{"compound": "InGa3O6", "space_group": "Cm", "system": "+3% biaxial strain in the (010) plane", "method": "PBE", "cell parameter a [Å]": 13.19, "length of lattice vector b [Å]": 3.127, "c [Å]": 6.190, "crystal density [g/cm3]": 5.604, "avg. NN distance rNN [Å]": 1.929, "minimum first-shell distance around Ga [Å]": 1.868}
{"compound": "EuPdCdCu", "space_group": "F-43m, cubic", "method": "PBEsol", "cell parameter a [Å]": 6.741, "crystal density [g/cm3]": 9.418, "avg. NN distance rNN [Å]": 2.919}
{"compound": "NiCuAl2", "space_group": "P4/mmm", "system": "+2% uniaxial strain along [001]", "method": "PBEsol", "cell parameter a [Å]": 2.862, "c [Å]": 6.005, "crystal density [g/cm3]": 5.949, "avg. NN distance rNN [Å]": 2.499, "minimum first-shell distance around Cu [Å]": 2.563, "largest Cu–ligand distance in the first coordination shell [Å]": 3.002}
{"compound": "NbNiSi4", "space_group": "F222, orthorhombic", "system": "at 4 gigapascals", "method": "PBE", "cell parameter a [Å]": 4.575, "length of lattice vector b [Å]": 7.987, "c [Å]": 8.893, "crystal density [g/cm3]": 5.395, "avg. NN distance rNN [Å]": 2.581, "minimum first-shell distance around Si [Å]": 2.575}
{"compound": "Sc2In", "space_group": "P63/mmc, hexagonal", "system": "+1% (11-20) biaxial strain", "method": "PBEsol", "cell parameter a [Å]": 5.020, "c [Å]": 6.263, "crystal density [g/cm3]": 5.017, "avg. NN distance rNN [Å]": 2.965, "minimum first-shell distance around Sc [Å]": 2.881, "largest Sc–ligand distance in the first coordination shell [Å]": 3.320, "expt.": "unstrained Sc2In (P63/mmc): a = 5.05, c = 6.3 Å (powder)"}
{"compound": "iron trigallide (FeGa3)", "space_group": "P42/mnm, tetragonal", "method": "r2SCAN", "cell parameter a [Å]": 6.186, "c [Å]": 6.489, "crystal density [g/cm3]": 7.089, "avg. NN distance rNN [Å]": 2.352, "minimum first-shell distance around Fe [Å]": 2.333, "largest Fe–ligand distance in the first coordination shell [Å]": 2.747, "expt.": "a = 6.262, c = 6.556 Å"}
{"compound": "famatinite-type Cu3AsSe4", "system": "uniaxial strain ∥ [001]: -0.75%", "method": "PBEsol", "cell parameter a [Å]": 5.556, "c [Å]": 10.90, "crystal density [g/cm3]": 5.741, "avg. NN distance rNN [Å]": 2.375, "minimum first-shell distance around Se [Å]": 2.358, "largest Se–ligand distance in the first coordination shell [Å]": 2.470, "expt.": "unstrained Cu3AsSe4 (I-42m): density = 5.61 g/cm³; unstrained Cu3AsSe4 (tetragonal, sphalerite-like, I-42m): a = 5.57, c = 10.957 Å"}
{"compound": "cobalt aluminide (CoAl)", "space_group": "C2/m, monoclinic", "system": "+1% (010) biaxial strain", "method": "PBE", "cell parameter a [Å]": 8.559, "length of lattice vector b [Å]": 3.833, "c [Å]": 5.005, "crystal density [g/cm3]": 5.796, "avg. NN distance rNN [Å]": 2.431, "minimum first-shell distance around Co [Å]": 2.409, "expt.": "unstrained CoAl (Pm-3m): density = 6.04 g/cm³"}
{"compound": "Cs2Fe2Ta4O13", "space_group": "C2/m, monoclinic", "method": "PBE+U", "cell parameter a [Å]": 17.33, "length of lattice vector b [Å]": 3.966, "c [Å]": 9.597, "interaxial angle β in the conventional cell [deg]": 102.1}
{"compound": "V2GeO5", "space_group": "Cmc21", "method": "PBE+U", "cell parameter a [Å]": 14.34, "length of lattice vector b [Å]": 4.988, "c [Å]": 5.038}
{"compound": "Cr3GaO", "space_group": "Pm-3m, cubic", "system": "at 15 gigapascals", "method": "PBEsol", "cell parameter a [Å]": 3.716, "crystal density [g/cm3]": 7.821, "avg. NN distance rNN [Å]": 2.012, "minimum first-shell distance around O [Å]": 1.858, "largest O–ligand distance in the first coordination shell [Å]": 1.858, "volumetric strain [%]": -5.294}
{"compound": "baddeleyite (zirconia)", "system": "-1.5% (001) biaxial strain", "method": "PBE", "cell parameter a [Å]": 5.113, "length of lattice vector b [Å]": 5.167, "c [Å]": 5.448, "crystal density [g/cm3]": 5.757, "avg. NN distance rNN [Å]": 2.073, "minimum first-shell distance around Zr [Å]": 2.034, "expt.": "ZrO2 (P21/c): a = 5.147, b = 5.205, c = 5.319 Å (powder XRD, on the paper's own axes); unstrained ZrO2 (baddeleyite, P21/c): density = 5.7 g/cm³ (specific gravity)"}
{"compound": "Mo2Se3Te", "space_group": "Pmm2, orthorhombic", "system": "-0.75% (010) biaxial strain", "method": "PBE+D3(BJ)", "cell parameter a [Å]": 3.308, "length of lattice vector b [Å]": 13.09, "c [Å]": 5.719, "crystal density [g/cm3]": 7.460, "avg. NN distance rNN [Å]": 2.555, "minimum first-shell distance around Se [Å]": 2.519}
{"compound": "Mg14AgSb", "space_group": "P-6m2, hexagonal", "system": "uniaxial strain ∥ [0001]: -2%", "method": "r2SCAN", "cell parameter a [Å]": 6.297, "c [Å]": 10.02, "crystal density [g/cm3]": 2.751, "avg. NN distance rNN [Å]": 3.058, "minimum first-shell distance around Ag [Å]": 3.032, "largest Ag–ligand distance in the first coordination shell [Å]": 3.148}
{"compound": "Co2Ir", "space_group": "I4/mmm, tetragonal", "system": "at 10 gigapascals", "method": "PBEsol", "cell parameter a [Å]": 2.576, "c [Å]": 10.27, "crystal density [g/cm3]": 15.11, "avg. NN distance rNN [Å]": 2.461, "minimum first-shell distance around Ir [Å]": 2.540, "largest Ir–ligand distance in the first coordination shell [Å]": 2.576}
{"compound": "In7GaAsSb7", "space_group": "R3m, rhombohedral", "system": "uniaxial strain ∥ [0001]: -1.2%", "method": "PBE", "cell parameter a [Å]": 4.638, "c [Å]": 89.38, "crystal density [g/cm3]": 5.386, "avg. NN distance rNN [Å]": 2.797, "minimum first-shell distance around Ga [Å]": 2.692, "largest Ga–ligand distance in the first coordination shell [Å]": 2.781}
{"compound": "NaBaBi", "space_group": "P-62m, hexagonal", "method": "PBEsol", "cell parameter a [Å]": 8.560, "c [Å]": 5.102, "crystal density [g/cm3]": 5.682, "avg. NN distance rNN [Å]": 3.389, "minimum first-shell distance around Bi [Å]": 3.280, "largest Bi–ligand distance in the first coordination shell [Å]": 3.620, "expt.": "a = 8.591, c = 5.091 Å (diffraction)"}
{"compound": "La5MnOs3O16", "space_group": "P-1, triclinic", "method": "PBE+U", "cell parameter a [Å]": 5.703, "length of lattice vector b [Å]": 5.711, "c [Å]": 10.24}
{"compound": "HfTi4Fe24", "space_group": "I-43m, cubic", "method": "PBE", "cell parameter a [Å]": 8.936}
{"compound": "TaNbO2S2", "space_group": "Cm", "method": "PBE+D3(BJ)", "cell parameter a [Å]": 11.34, "length of lattice vector b [Å]": 3.166, "c [Å]": 5.298, "crystal density [g/cm3]": 6.458, "avg. NN distance rNN [Å]": 2.185, "interaxial angle β in the conventional cell [deg]": 90.03}
{"compound": "Ta2Se8I", "space_group": "I422, tetragonal", "system": "+0.8% (001) biaxial strain", "method": "PBE", "cell parameter a [Å]": 9.847, "c [Å]": 12.96, "crystal density [g/cm3]": 5.923, "avg. NN distance rNN [Å]": 2.545, "minimum first-shell distance around I [Å]": 3.352, "largest I–ligand distance in the first coordination shell [Å]": 3.352, "expt.": "unstrained Ta2Se8I (I422): a = 9.531, c = 12.824 Å (295 K)"}
{"compound": "boron arsenide (BAs)", "space_group": "P63/mmc, hexagonal", "method": "rev-vdW-DF2", "cell parameter a [Å]": 3.389, "crystal density [g/cm3]": 3.892, "avg. NN distance rNN [Å]": 1.956, "expt.": "BAs (zincblende, F-43m): density = 5.22 g/cm³ (300 K)"}
{"compound": "Mn2FeCo", "space_group": "Pmm2, orthorhombic", "method": "PBE", "remark": "doubtful", "cell parameter a [Å]": 2.467, "length of lattice vector b [Å]": 3.921, "c [Å]": 4.301, "crystal density [g/cm3]": 8.965, "avg. NN distance rNN [Å]": 2.419}
{"compound": "Ge3Si", "space_group": "C2/m, monoclinic", "method": "PBE", "cell parameter a [Å]": 8.027, "length of lattice vector b [Å]": 8.031, "c [Å]": 6.951, "crystal density [g/cm3]": 4.464, "avg. NN distance rNN [Å]": 2.419, "interaxial angle β in the conventional cell [deg]": 125.2}
{"compound": "Pb2HfZrO6", "space_group": "P4/mmm, tetragonal", "method": "PBEsol", "cell parameter a [Å]": 5.834, "c [Å]": 4.125, "crystal density [g/cm3]": 9.228, "avg. NN distance rNN [Å]": 2.228}
{"compound": "La4Fe3Sb8", "space_group": "P-4m2, tetragonal", "method": "PBE", "cell parameter a [Å]": 4.378, "c [Å]": 20.87}
{"compound": "Zr2TiGeO8", "space_group": "Cm, monoclinic", "system": "-2.4% (010) biaxial strain", "method": "r2SCAN", "cell parameter a [Å]": 11.47, "length of lattice vector b [Å]": 3.954, "c [Å]": 7.218, "crystal density [g/cm3]": 4.681, "avg. NN distance rNN [Å]": 1.868, "minimum first-shell distance around Zr [Å]": 1.935}
{"compound": "Pb7SeTe6", "space_group": "C2/m, monoclinic", "method": "PBEsol", "cell parameter a [Å]": 19.71, "length of lattice vector b [Å]": 4.522, "c [Å]": 11.07, "crystal density [g/cm3]": 8.332, "avg. NN distance rNN [Å]": 3.163, "interaxial angle β in the conventional cell [deg]": 112.0}
{"compound": "CrFe2Al", "space_group": "Fm-3m, cubic", "method": "PBEsol", "cell parameter a [Å]": 5.597, "crystal density [g/cm3]": 7.225, "avg. NN distance rNN [Å]": 2.423, "expt.": "a = 5.784 Å (powder, synchrotron XRD)"}
{"compound": "CdMnSeTe", "space_group": "Cm", "system": "-1.5% biaxial strain in the (001) plane", "method": "PBEsol", "cell parameter a [Å]": 18.55, "length of lattice vector b [Å]": 4.311, "c [Å]": 8.811, "crystal density [g/cm3]": 5.413, "avg. NN distance rNN [Å]": 2.589, "minimum first-shell distance around Te [Å]": 2.664}
{"compound": "alpha-zinc orthovanadate", "system": "+2.4% (100) biaxial strain", "method": "r2SCAN", "cell parameter a [Å]": 5.926, "length of lattice vector b [Å]": 11.84, "c [Å]": 8.457, "crystal density [g/cm3]": 4.768, "avg. NN distance rNN [Å]": 1.805, "minimum first-shell distance around O [Å]": 1.705, "expt.": "Zn3V2O8 (Cmce): a = 6.114, b = 11.53, c = 8.301 Å (powder X-ray diffraction, on the paper's own axes); unstrained Zn3V2O8 (Cmce): density = 5000 kg/m³"}
{"compound": "MgGd2PtO6", "space_group": "P21/c, monoclinic", "method": "PBE+U", "cell parameter a [Å]": 5.416, "length of lattice vector b [Å]": 5.744, "c [Å]": 9.452, "interaxial angle β in the conventional cell [deg]": 124.5}